DFT results

Task: estimate the PBE result for the (100) surface of Pd2GeSi (Pmn21) (5.2 Å film) (remark: doubtful: it includes the strain energy of another functional's geometry).
Answer: surface energy σ 1.14 J/m²

Task: estimate the PBEsol result for an ordered HgS₀.₂Se₀.₄Te₀.₄(112̄0) slab (R3m) (8.8 Å thin film).
Answer: ionization potential 5.14 eV

Task: estimate the PBEsol result for a neutral Zr vacancy in HfZrNi2Al2 (P-62m) (36-atom cell).
Answer: mean outward displacement of first-shell atoms from the defect site -0.069 Å and maximum host-atom displacement 0.244 Å

Task: estimate the LDA result for MoIrCuAl6 (Cm).
Answer: lattice parameter a 5.640 Å, length of lattice vector b 5.638 Å and unit-cell edge length c 9.739 Å

Q: What does PET-OMAD-S (machine-learned potential) give for Pb₃Cd₂Te₅ (lead cadmium telluride) (C2/m)?
A: The formation enthalpy is -0.33 eV atom⁻¹.

Task: estimate the HSE06 result for the (11-20) surface of GaAl4P5 (R3m) (5.8 Å film).
Answer: calculated min. direct gap 1.175 eV

Task: estimate the LDA result for a (101̄0)-oriented surface of tantalum nitride (TaN) (P6̄2m) (11.9 Å thin film).
Answer: work function φ 4.61 eV
As measured, TaN (phase not stated) has a work function of 4.3 eV (film, approximate, gate metal).

Task: estimate the SevenNet-0+D3(BJ) (machine-learned potential) result for TaNb₅O₁₅ (tantalum niobium oxide) (P1).
Answer: V/N 13.2 Å³ per atom

Task: estimate the PET-OMAD-S+D3(BJ) (machine-learned potential) result for ordered Al₀.₂₅Ga₀.₇₅Te₀.₅Se₀.₂₅S₀.₂₅ (P3m1).
Answer: isotropic shear modulus μ (Hill approximation) 20.02 GPa, E_Hill 50.66 GPa, elastic stiffness constant C11 83.95 GPa, elastic stiffness constant C12 24.95 GPa, elastic stiffness constant C13 15.11 GPa and elastic stiffness constant C33 55.15 GPa

Q: What does PBEsol+D3 give for the (11-20) surface of MgZnO2 (P3m1) (8.2 Å film)?
A: The calculated min. direct gap is 2.125 eV.
When MgZnO2 (alloy, P63mc) is measured, the band gap is 4.5 eV (film).

Q: What does PBE+D3 give for ordered In₁.₅Al₀.₅O₃ (R3)?
A: The formation enthalpy is -1.91 eV atom⁻¹.

Q: What does HSE06@PBE give for an O dopant on a F site (site 1 of 4) in CaPbF₄ (calcium lead fluoride) (P2₁/m) (6.25% O-doped)?
A: The calculated largest spacing between adjacent energy levels near the Fermi level is 4.061 eV, the calculated highest occupied to lowest unoccupied eigenvalue gap is 1.377 eV, the net magnetic moment of the simulation cell (spin only) is 1 Bohr magnetons and the max. atomic spin moment m_s is 0.248 Bohr magnetons.

Task: estimate the HSE06@PBE result for AlBN₂ (P3m1).
Answer: calculated largest spacing between adjacent energy levels near the Fermi level 5.567 eV and calculated highest occupied to lowest unoccupied eigenvalue gap 5.567 eV

Task: estimate the PBEsol result for ordered Cs₀.₂₅Rb₀.₇₅AsO₂ (Pm) (remark: doubtful).
Answer: harmonic average of the effective mass of holes over crystal directions 3.707 m_0

Q: What does GLLB-SC give for ZrSn2S6 (C2/m)?
A: The calculated min. direct gap is 2.003 eV.

Q: What does LDA give for a 2D form of In₆TeSe₂S₃ (Cm) (1 monolayer) (remark: doubtful)?
A: The ionization potential is 6.29 eV.